Simulation summary

GeZrO3 in No. 160
functional: rSCAN
cell volume per atom: 14 A^3/atom

Cd4Hg2SeSTe4 in No. 21
functional: r²SCAN
cell volume per atom: 32 A^3/atom

CH7N7O4 in Pc, +1.5% biaxial strain in the (001) plane
functional: r2SCAN+D3(BJ)
cell volume per atom: 9 A^3/atom
experiment: unstrained CH7N7O4 (Pc): volume = 9.59 Å³/atom (293 K, diffraction)

Hf2Ni4ZnGa in P-3m1, -0.8% uniaxial strain along [1-100]
functional: PET-OMat-S (machine-learned potential)
cell volume per atom: 14 A^3/atom

Zr4C2NO in Imma
functional: PBEsol
cell volume per atom: 12 A^3/atom

Ir5NiSe8 in F-43m
functional: r²SCAN
cell volume per atom: 19 A^3/atom

Cu2CdGeS2Te2 in No. 42
functional: SOGGA
cell volume per atom: 23 A^3/atom

Hf3SiO in No. 63, at 6 GPa
functional: PBEsol
cell volume per atom: 15 A^3/atom

Ca2Sn2SeS3 in No. 139
functional: PBEsol
cell volume per atom: 24 A^3/atom

AgSnTlS3 in Cmcm, -1.6% biaxial strain in the (001) plane
functional: r²SCAN
cell volume per atom: 23 A^3/atom

Li3Sn in Fm-3m
functional: HSE06
cell volume per atom: 17 A^3/atom

Hf4NiGaN2 in P-6m2
functional: optB88-vdW
cell volume per atom: 15 A^3/atom

W5Mo4 in No. 139
functional: PBEsol
cell volume per atom: 16 A^3/atom

C2H4Sb4 in No. 14, -2% (010) biaxial strain
functional: r2SCAN+D3(BJ)
cell volume per atom: 17 A^3/atom

Cs2MnF4 in I4/mmm
functional: HSEsol
cell volume per atom: 19 A^3/atom

Fe4As3PSe4 in No. 1, P1 atomic arrangement with 40% mixed pairs
functional: PBEsol
cell volume per atom: 15 A^3/atom

ScBi3Ru2O9 in No. 12, at 15 GPa
functional: PBEsol
remark: doubtful
cell volume per atom: 12 A^3/atom

HfZrZn2Ga4 in I4/mmm
functional: PBEsol
cell volume per atom: 16 A^3/atom

NbP2 in No. 12
functional: r²SCAN
cell volume per atom: 16 A^3/atom

NaIF6 in No. 166
functional: LDA
cell volume per atom: 15 A^3/atom

Ag2CdPbS3Te in No. 8
functional: PET-OMat-S (machine-learned potential)
cell volume per atom: 28 A^3/atom

BaRh2Sn in No. 166
functional: PBEsol
cell volume per atom: 25 A^3/atom

CoPd2 in No. 71
functional: SevenNet-0 (machine-learned potential)
cell volume per atom: 14 A^3/atom

B-Ta2O5 in No. 15, +1% (001) biaxial strain
functional: HSE06
cell volume per atom: 12 A^3/atom
experiment: unstrained Ta2O5 (Pmmm): volume = 12.73 Å³/atom (diffraction)

CsCrTe2 in No. 160
functional: PBEsol
cell volume per atom: 31 A^3/atom

Zr2Fe3Ni in No. 166
functional: r²SCAN
remark: not the ground state
cell volume per atom: 15 A^3/atom

LiO2Br in No. 138, +2.4% (001) biaxial strain
functional: LDA
remark: doubtful: it relaxed to a cell whose proportions differ from the given one's by over 8%
cell volume per atom: 13 A^3/atom

C8H5ClN4 in P-1
functional: r2SCAN+D3(BJ)
cell volume per atom: 11 A^3/atom
experiment: volume = 11.48 Å³/atom (187 K, diffraction)

Rb2AgNbO4 in No. 121
functional: vdW-DF2
cell volume per atom: 22 A^3/atom

Ir7Ge3Si in P-6m2
functional: MACE-MPA-0 (machine-learned potential)
cell volume per atom: 15 A^3/atom

TmCuGe in P63mc
functional: HSE06
remark: doubtful
cell volume per atom: 18 A^3/atom

AuPd4NiSn2 in No. 38
functional: MACE-MPA-0 (machine-learned potential)
cell volume per atom: 16 A^3/atom